With r2SCAN, we obtain for trigonal Au2AgIn [No. 156] an e-ph resistivity at 300 K (I ∥ ab) of 15.76 μΩ cm, an e-ph resistivity at 300 K (I ∥ c) of 13.54 μΩ cm, an electron-phonon interaction constant lambda of 0.544 and a 300 K electron mean free path of 9.493 nm.
Calculations on NiAs-type SnCu (-1% [0001] uniaxial strain) with PBEsol yield an e-ph resistivity at 300 K (I ∥ ab) of 4.972 μΩ cm, an e-ph resistivity at 300 K (I ∥ c) of 6.644 μΩ cm, an electron-phonon interaction constant lambda of 0.322 and a 300 K electron mean free path of 17.15 nm.
Calculations on tetragonal LaRhSi3 [No. 107] with PBEsol yield an e-ph resistivity at 300 K (I ∥ ab) of 26.57 μΩ cm, an e-ph resistivity at 300 K (I ∥ c) of 31.53 μΩ cm, an electron-phonon interaction constant lambda of 0.454 and a 300 K electron mean free path of 6.788 nm. As measured, it has an electron–phonon coupling constant of 0.5 (BaNiSn3-type tetragonal, ceramic, by McMillan's formula, specific heat with McMillan inversion).
With PBEsol, we obtain for trigonal MoVC2 [No. 164] an e-ph resistivity at 300 K (I ∥ ab) of 34.06 μΩ cm, an e-ph resistivity at 300 K (I ∥ c) of 34.04 μΩ cm, an electron-phonon interaction constant lambda of 0.830 and a 300 K electron mean free path of 2.412 nm.
With PBEsol, we obtain for rutile-type iridium dioxide (+1.2% (001) biaxial strain) an e-ph resistivity at 300 K (I ∥ ab) of 7.478 μΩ cm, an e-ph resistivity at 300 K (I ∥ c) of 12.62 μΩ cm, an electron-phonon interaction constant lambda of 0.162 and a 300 K electron mean free path of 15.17 nm. Measurements on unstrained IrO2 (rutile, P42/mnm) find a resistivity of 28 μΩ cm (single crystal, in the basal plane, 300 K, resistivity) and a resistivity of 49 μΩ cm (single crystal, along c, 300 K, resistivity).
With PBEsol, we obtain for tetragonal NbMo [No. 129] (m/n superlattice, m = 2, n = 2) an e-ph resistivity at 300 K (I ∥ ab) of 4.562 μΩ cm, an e-ph resistivity at 300 K (I ∥ c) of 4.913 μΩ cm, an electron-phonon interaction constant lambda of 0.293 and a 300 K electron mean free path of 14.77 nm.
With r2SCAN, we obtain for fluorite-type AuGa2 (+3% (001) biaxial strain) an e-ph resistivity at 300 K (I ∥ ab) of 9.972 μΩ cm, an e-ph resistivity at 300 K (I ∥ c) of 12.09 μΩ cm, an electron-phonon interaction constant lambda of 0.591 and a 300 K electron mean free path of 10.37 nm. Experimentally, unstrained AuGa2 (Fm-3m) has a resistivity of 12.9 μΩ cm (293 K, quoted from Jan and Pearson) and a resistivity of 13 μΩ cm (295 K, quoted from Jan et al.). Experimentally, unstrained AuGa2 (fluorite, Fm-3m) has an electron–phonon coupling constant of 0.442 (single crystal, by McMillan's formula, from measured Tc, assuming mu* = 0.1).
With PBEsol, we obtain for trigonal TiTa3Al2C2 [No. 156] (same cell size and shape as TiW3Al2C2) an e-ph resistivity at 300 K (I ∥ ab) of 12.39 μΩ cm, an e-ph resistivity at 300 K (I ∥ c) of 49.18 μΩ cm, an electron-phonon interaction constant lambda of 0.258 and a 300 K electron mean free path of 10.35 nm.